Within PET-OMAD-S (machine-learned potential), InGaO$_{3}$ (R3c) is found to have a bulk modulus of 171 GPa. MnFeCoNi$_{5}$ (Pmm2) was studied in PET-OMat-S (machine-learned potential), where its bulk modulus equals 174 GPa. Cu$_{2}$RhCoAl$_{4}$ (P4/mmm) was studied in SevenNet-l3i5 (machine-learned potential), where its bulk modulus equals 154 GPa. CdZrO$_{3}$ (R3c) was studied in r²SCAN, where its bulk modulus equals 178 GPa. Within r²SCAN, SrBa2F6 (P-3m1) is found to have a bulk modulus of 64 GPa. Within SevenNet-l3i5 (machine-learned potential), L12 Ag$_{3}$Au (lattice fixed to that of Ag$_{3}$In) is found to have a bulk modulus of 76 GPa. TaNbC2 (P4/mmm) was studied in GGA-PBEsol, where its bulk modulus equals 334 GPa. In the lab, GaSb (F-43m) shows a bulk modulus of 57 GPa. Within LDA, GaSb is found to have a bulk modulus of 56 GPa. Within GFN1-xTB (tight binding), WMoS$_{2}$Se$_{2}$ (P-6m2) (remark: doubtful: it relaxed to a cell whose proportions differ from the given one's by over 8%) is found to have a bulk modulus of 56 GPa. Fe$_{3}$CoPdNi (P4mm) was studied in MACE-MPA-0 (machine-learned potential), where its bulk modulus equals 154 GPa. 2H-Si$_{0.5}$Ge$_{0.5}$ was studied in GGA-PBE, where its bulk modulus equals 74 GPa. In$_{2}$Ga$_{2}$AsSb$_{3}$ (Pmm2) was studied in PET-OMat-S (machine-learned potential), where its bulk modulus equals 42 GPa. V$_{4}$P$_{2}$O (P-6m2) was studied in PET-OMat-S (machine-learned potential), where its bulk modulus equals 101 GPa. Within SevenNet-0 (machine-learned potential), PbSrSn$_{2}$O$_{6}$ (P4/mmm) is found to have a bulk modulus of 144 GPa. Experimentally, Te (P3121) has a bulk modulus of 23.3 GPa (298 K). Te (C2/m) was studied in SevenNet-0 (machine-learned potential) (remark: doubtful), where its bulk modulus equals 49 GPa. In experiments on TiB2 (P6/mmm), the bulk modulus is 244 GPa. AlB2-type TiB2 (P6/mmm) was studied in rev-vdW-DF2, where its bulk modulus equals 255 GPa. ordered InSe$_{0.5}$S$_{0.5}$ (P-6m2) was studied in LDA, where its bulk modulus equals 32 GPa. Within GGA-PBEsol, ordered CaCl$_{1.5}$Br$_{0.5}$ (P-6m2) is found to have a bulk modulus of 27 GPa. Measurements on NbTiAlC (alloy, P63/mmc) find a bulk modulus of 183 GPa (synchrotron XRD in diamond anvil cell). Within PET-OMAD-S (machine-learned potential), NbTiAlC (P-6m2) is found to have a bulk modulus of 147 GPa. Within MACE-MPA-0 (machine-learned potential), LiCa$_{2}$Tl (Fm-3m) is found to have a bulk modulus of 23 GPa. Within SevenNet-l3i5 (machine-learned potential), MgZnSiO4 (I212121) is found to have a bulk modulus of 118 GPa. Ga$_{2}$AlSb$_{3}$ (I-4m2) was studied in PW91, where its bulk modulus equals 46 GPa. Within MACE-MPA-0 (machine-learned potential), Sr2TiPbO6 (P4/mmm) is found to have a bulk modulus of 136 GPa. HgCuSTe (P3m1) was studied in MACE-MPA-0 (machine-learned potential), where its bulk modulus equals 47 GPa.